{"formula": "TaNb₃Mn₈Sn₄", "sg": "Pm3̄m", "xc": "PBEsol", "max. atomic moment [μB]": 0.59, "saturation magnetisation μ_0M_s [T]": 0.19, "modulus of the electron spin polarization P(E_F) [%]": 88, "energy gain of the FM state over the most stable alternative spin configuration [meV per magnetic atom]": 21}
{"formula": "Ba3SrO3", "sg": "Pm-3m", "xc": "r2SCAN", "computed band gap [eV]": 0.00}
{"formula": "GaHfN", "sg": "Pma2", "case": "no spin", "xc": "r2SCAN", "density ρ [g/cm3]": 9.98, "crystal binding energy relative to isolated atoms [eV atom⁻¹]": 5.88, "electronic DOS g(E_F) [per eV per atom]": 0.275}
{"formula": "B2 BaSe", "xc": "r²SCAN+rVV10", "enthalpy of formation [eV atom⁻¹]": -2.24, "experiment": "BaSe (cubic, Fm-3m): formation enthalpy -364 kJ/mol, or -1.89 eV/atom"}
{"formula": "CrPoBr", "sg": "P2₁/m", "xc": "r²SCAN with spin-orbit coupling in second variation", "orbital contribution μ_L to the moment of the most magnetic atom in r²SCAN [μB]": 0.043}
{"formula": "MnFe5Pt2", "sg": "P-4m2", "xc": "r2SCAN", "bulk modulus B_0 [GPa]": 182}
{"formula": "Ca4SiO2", "sg": "P2/m", "xc": "r2SCAN", "remark": "the magnetic order is undecided", "max. atomic moment [μB]": 0.06, "saturation magnetisation μ_0M_s [T]": 0.02, "modulus of the electron spin polarization P(E_F) [%]": 1}
{"formula": "HfInGa₂", "sg": "I4/mmm", "xc": "r2SCAN", "density ρ [g/cm3]": 9.62, "crystal binding energy relative to isolated atoms [eV atom⁻¹]": 3.85, "electronic DOS g(E_F) [per eV per atom]": 0.304}
{"formula": "Ge2TcO6", "sg": "P-31m", "xc": "r2SCAN", "atomic volume [Å3/atom]": 9.8}
{"formula": "Ni₆Ir", "sg": "P1̄", "xc": "r2SCAN", "magnetic moment [Bohr magnetons per atom]": 0.76}
{"formula": "ThFeSi", "sg": "P4/nmm", "xc": "r2SCAN", "max. atomic moment [μB]": 1.05, "saturation magnetisation μ_0M_s [T]": 0.00, "modulus of the electron spin polarization P(E_F) [%]": 0.00, "energy gain of the FM state over the most stable alternative spin configuration [meV per magnetic atom]": -16}
{"formula": "Cu₃VO₄", "sg": "I4̄2m", "case": "(110) slab", "xc": "r²SCAN+U+rVV10", "remark": "may be polar", "surface energy [J m-2]": 1.10}
{"formula": "MgTi₂VN₄", "sg": "P2/c", "case": "double counting: following, kelvin: 600", "xc": "PBEsol+DMFT at 600 K", "proportion of states on the magnetic ions at the poorer edge of the DMFT band gap, defined as 0 if the gap is absent or set by a broad band [%]": 0.00}
{"formula": "Ni₁₈O₁₇(OH)₂", "sg": "R3̄m", "xc": "r²SCAN+U+rVV10", "density ρ [g/cm3]": 6.56, "E_hull (compound itself excluded from the hull) [meV per atom]": 5}
{"formula": "AlGe₃N₅", "sg": "C2/m", "xc": "HSE06", "magnetic moment [Bohr magnetons per atom]": 0.00}
{"formula": "Hf₂VN₄", "sg": "P6₃/mmc", "xc": "r2SCAN", "remark": "the magnetic order is undecided", "max. atomic moment [μB]": 0.79, "saturation magnetisation μ_0M_s [T]": 0.13, "energy gain of the FM state over the most stable alternative spin configuration [meV per magnetic atom]": 0.0}
{"formula": "CuAl2PN4", "sg": "Pmn21", "xc": "r2SCAN", "bulk modulus B_0 [GPa]": 213}
{"formula": "MgFe₉Ga₂", "sg": "P3̄m1", "xc": "r2SCAN", "enthalpy of formation [eV atom⁻¹]": -0.01}
{"formula": "CaMn₂Ge₂H", "sg": "P4/mmm", "xc": "r2SCAN", "bulk modulus B_0 [GPa]": 71}
{"formula": "Sb₂As", "sg": "P3̄m1", "xc": "r2SCAN", "bulk modulus B_0 [GPa]": 35}
{"formula": "VAg₂As₂", "sg": "C2/m", "xc": "r²SCAN+rVV10", "remark": "the magnetic order is undecided", "max. atomic moment [μB]": 1.14, "saturation magnetisation μ_0M_s [T]": 0.16, "modulus of the electron spin polarization P(E_F) [%]": 30, "energy gain of the FM state over the most stable alternative spin configuration [meV per magnetic atom]": 3}
{"formula": "hauerite (MnS₂)", "sg": "Pa3̄", "xc": "r²SCAN+rVV10", "bulk modulus B_0 [GPa]": 68, "experiment": "bulk modulus 76 GPa (hauerite, static compression)"}
{"formula": "MgSe", "sg": "P4₂22", "xc": "r2SCAN", "bulk modulus B_0 [GPa]": 28, "experiment": "MgSe (Fm-3m): bulk modulus 62.8 GPa (powder, energy-dispersive X-ray diffraction under pressure)"}
{"formula": "CaMnBeP₂", "sg": "P3̄m1", "xc": "r2SCAN", "magnetic moment [Bohr magnetons per atom]": 0.00}
{"formula": "Ag3Al7O12", "sg": "P-31m", "xc": "r2SCAN", "density ρ [g/cm3]": 5.25, "crystal binding energy relative to isolated atoms [eV atom⁻¹]": 5.71}
{"formula": "FeSnAs", "sg": "P21", "xc": "r²SCAN+rVV10", "density ρ [g/cm3]": 7.38, "E_hull (compound itself excluded from the hull) [meV per atom]": 94, "crystal binding energy relative to isolated atoms [eV atom⁻¹]": 3.81, "electronic DOS g(E_F) [per eV per atom]": 0.35}
{"formula": "Mg₃Fe₁₃V₈O₃₂", "sg": "C2/m", "xc": "r2SCAN", "magnetic moment [Bohr magnetons per atom]": 0.00}
{"formula": "CaCoN", "sg": "P4₂/mmc", "xc": "r2SCAN", "G [GPa]": 59, "elastic modulus [GPa]": 151}
{"formula": "Ta₄SnAs₅", "sg": "C2/m", "xc": "r²SCAN+rVV10", "atomic volume [Å3/atom]": 18.8}
{"formula": "Mn₈Co₁₆Si₇As", "sg": "Fm3̄m", "xc": "r2SCAN", "enthalpy of formation [eV atom⁻¹]": -0.46}
{"formula": "LiCaCuS₂", "sg": "P3m1", "xc": "r2SCAN", "density ρ [g/cm3]": 3.31, "E_hull (compound itself excluded from the hull) [meV per atom]": 7, "crystal binding energy relative to isolated atoms [eV atom⁻¹]": 4.19}
{"formula": "Ni2Pd4Cu3", "sg": "C2/m", "xc": "r2SCAN", "G [GPa]": 56, "elastic modulus [GPa]": 153}